Computed values

In experiments on Cd0.2Zn0.8Se (alloy, zincblende, F-43m), the band gap is 2.37 eV (film, 300 K, spectroscopic ellipsometry). HSE06 gives ordered Cd0.2Zn0.8Se [I-4m2, No. 119] a calculated smallest valence-to-conduction band separation at the same k-point of 2.11 eV and a calculated band gap with SOC of 1.98 eV.
HSE06 predicts that Sr3In2O6 [I4/mmm, No. 139] has a calculated smallest valence-to-conduction band separation at the same k-point of 3.15 eV and a calculated band gap with SOC of 2.23 eV.
Experimentally, AlAs (F-43m) has a smallest direct gap of 3.1 eV (0 K, at zone centre). HSE06 predicts that zinc-blende AlAs has a calculated smallest valence-to-conduction band separation at the same k-point of 2.88 eV.
HSE06 gives SnTeS [P21/c] a calculated smallest valence-to-conduction band separation at the same k-point of 1.69 eV.
r²SCAN predicts that Ba3SrRu2O9 [C2/c, No. 15] has a calculated smallest valence-to-conduction band separation at the same k-point of 1.49 eV.
HSE06 predicts that Co(C5H3ON4)(N3)·H2O [P21/c, No. 14] has a calculated smallest valence-to-conduction band separation at the same k-point of 3.37 eV.
Measurements on InGaS3 (P61) find a band gap of 2.73 eV (imaging spectroscopic ellipsometry). r2SCAN+rVV10 predicts that InGaS3 [Cmc21] has a calculated smallest valence-to-conduction band separation at the same k-point of 2.38 eV.
HSE06 predicts that Ca4As2S [I4/mmm, No. 139] has a calculated smallest valence-to-conduction band separation at the same k-point of 1.33 eV, a calculated band gap with SOC of 1.29 eV, a theoretical density of 2.86 g/cc and an energy above the lowest-energy combination of other phases of 227 meV atom⁻¹.
Measurements on K2PdC2 (P-3m1) find a smallest direct gap of 2.55 eV (powder, diffuse reflectance) and an optical gap of 2.55 eV (at the absorption edge's inflection point, at an unstated temperature, by diffuse reflectance, on a powder). HSE06 gives K2PdC2 [P-3m1] a calculated smallest valence-to-conduction band separation at the same k-point of 2.31 eV, a calculated band gap with SOC of 2.21 eV, a theoretical density of 2.86 g/cc and an energy above the lowest-energy combination of other phases of -5 meV atom⁻¹.
HSE06 predicts that ordered ZnTe0.8Se0.2 [I-4, No. 82] has a calculated smallest valence-to-conduction band separation at the same k-point of 2.29 eV.
Experimentally, BaSi2 (Pnma) has a band gap of 1.3 eV (orthorhombic, BaSi2 type, 300 K, indirect; one of two listed values). Experimentally, BaSi2 (Pnma) has a smallest direct gap of 1.39 eV (film, 500 nm, 295 K, direct absorption edge from photocurrent spectrum). HSE06 predicts that orthorhombic BaSi2 has a calculated smallest valence-to-conduction band separation at the same k-point of 1.34 eV and a calculated band gap with SOC of 1.22 eV.
HSE06 predicts that KSrVO4 [Pnma, No. 62] has a calculated smallest valence-to-conduction band separation at the same k-point of 5.52 eV.
HSE06 predicts that Ba2SrTeO6 [R-3, No. 148] has a calculated smallest valence-to-conduction band separation at the same k-point of 5.54 eV, a calculated band gap with SOC of 5.38 eV, a theoretical density of 6.15 g/cc and an energy above the lowest-energy combination of other phases of -42 meV atom⁻¹.
r²SCAN gives Ag3InGa2Se6 [I-4] a calculated smallest valence-to-conduction band separation at the same k-point of 0.67 eV.
HSE06 predicts that Sr2VN3 [C2/c, No. 15] has a calculated smallest valence-to-conduction band separation at the same k-point of 2.54 eV and a calculated band gap with SOC of 2.54 eV.
HSE06 gives pyrochlore Lu2V2O7 [Fd-3m, No. 227] a calculated smallest valence-to-conduction band separation at the same k-point of 2.41 eV, a theoretical density of 7.74 g/cc and an energy above the lowest-energy combination of other phases of 41 meV atom⁻¹.